Simulation summary

crystal	space group	system	theory	remark	result	measured
Al2NP	P3m1	(11-20) surface, 7.0 Å film	HSE06	-	theoretical minimum direct band gap 2.396 eV	-
IrPd2NiGe2	P-4m2	neutral Ge-on-Ir antisite, 24-atom cell	PBE	doubtful: the average over energy may be far from the value at the Fermi level itself, and can even change the other way	near-Fermi-level density of states (DOS, window half-width ≈ 0.4 eV) 0.342 states/eV per atom	-
Na$_{2}$Li$_{2}$SeS$_{3}$	P3m1	-	PET-OMat-S (machine-learned potential)	-	highest Gamma-point phonon wavenumber of the calculated cell 407.4 cm-1	-
SnSiO$_{4}$	Cmmm	-	PBE	-	ΔE$_{f}$ -1.97 eV per atom	-
In$_{6}$Se$_{5}$S	Cm	two-dimensional crystal, layer count 1	PBE+D3(BJ)	doubtful	EA 4.41 eV	-
CoNi$_{2}$Si$_{6}$	P-3m1	neutral Si-on-Ni antisite (Si$_{\mathrm{Ni}}$), 36-atom host supercell, chemical potentials taken from the elemental phases	PET-OMat-S (machine-learned potential)	-	E$_{form}$ 3.31 eV	-
AgInSe$_{2}$ (silver indium diselenide)	P4/nmm	Mn dopant on an Ag site (Mn$_{\mathrm{Ag}}$), 1 of 8 replaced	PBEsol	-	near-Fermi-level density of states (DOS, window half-width ≈ 0.4 eV) 0.296 states/eV per atom; DOS spin polarization near E$_{F}$ 6.94 %; M$_{tot}$ per cell 4.118 μB; largest single-site spin moment (m$_{max}$) 3.783 μB	-
CsCl-type cesium iodide	-	(1 1 0) face, 19.1 Å thick film	PBE0@PBE	-	ionisation energy 6.03 eV	CsI (Pm-3m): ionisation energy 6.45 eV (photoelectric threshold)
Ti$_{3}$Ag	Imm2	-	EAM (force field)	-	volume per atom 17.9 Å^3/atom	Ti3Ag (P4/mmm): volume 17.31 Å³/atom (diffraction)
Na$_{6}$Cl$_{5}$Br	C2/m	neutral Br-on-Cl antisite (Br$_{\mathrm{Cl}}$) (site 1 of 3), 36-atom host supercell, chemical potentials taken from the elemental phases	RPBE	doubtful: it includes the strain energy of another functional's geometry	E$_{form}$ 0.59 eV	-
LiMoC$_{2}$	R-3m	-	PBEsol	-	ΔE$_{f}$ 0.58 eV per atom	-
wurtzite GaN	P63mc	(10-10) surface, 13.8 Å film	PBEsol	-	theoretical minimum direct band gap 1.634 eV	bulk GaN (P63mc): band gap 3.39 eV (bulk)
TiW$_{2}$Se$_{3}$Te$_{3}$	-	two-dimensional crystal	HSEsol	-	theoretical E$_{g}$ 0.00 eV	-
CdZnO$_{2}$	Pmc2$_{1}$	-	PBEsol	-	volume per atom 13.9 Å^3/atom	-
In$_{2}$AlAs$_{2}$Sb	P3m1	-	PET-OMAD-S (machine-learned potential)	-	wavenumber of the lowest-lying optical phonon at the Brillouin zone centre (negative if imaginary) 35.76 cm-1	-
PdRu$_{3}$	Pm-3m	(1 1 1) face, 17.5 Å thick film	PBE	-	WF 5.03 eV	-
SrNbRu$_{2}$Si$_{2}$	P4mm	Bi dopant on a Si site (Bi$_{\mathrm{Si}}$) (site 2 of 2), x_Bi = 25%	PBE	-	lattice parameter a 4.176 Å; c-axis length 7.228 Å; ⟨d⟩ from the doped site to its 4 NNs 2.836 Å; change in cell volume per atom 4.602 %	-
cubic indium(III) phosphide	F-43m	(1 1 0) face, 8.4 Å thick film	LDA	-	ionisation energy 5.42 eV	ionisation energy 5.69 eV ((110) face, photoelectric threshold)
zinc-blende AlAs	F-43m	neutral As vacancy, 54-atom cell	PBE	doubtful: the moment doesn't fit the electron count, so bands are partly filled on this k-mesh	M$_{tot}$ per cell 0.750 μB; largest single-site spin moment (m$_{max}$) 0.042 μB	-
BaSeS	Cc	(0 1 0) face, 7.4 Å thick film	HSE06@PBE	-	ionisation energy 4.43 eV	-
TiNiSi	F-43m	-	PBE	-	lattice parameter a 5.575 Å; ρ 5.162 g/cm3; mean nearest-neighbour distance 2.414 Å; minimum interatomic distance 2.414 Å	-
Y$_{2}$Sc$_{3}$N$_{5}$	C2/m	C dopant on a N site (C$_{\mathrm{N}}$) (next to 3 Sc and 3 Y), 1 of 15 replaced	PBEsol	doubtful	substitution energy E$_{sub}$ 4.14 eV	-
PdSi (palladium monosilicide)	P2$_{1}$3	(0 0 1) face, 4.9 Å thick film	optB88-vdW	doubtful: it includes the strain energy of another functional's geometry	γ$_{surf}$ 0.75 J/m^2	-
Ba$_{2}$Ca$_{2}$HfTi$_{3}$O$_{12}$	P-4	-	PBE+U	doubtful: it includes the strain energy of another functional's geometry	alloy formation enthalpy from the I-42m parent compounds BaCaTi$_{2}$O$_{6}$ and BaCaHf$_{2}$O$_{6}$ 4.197 meV/atom	-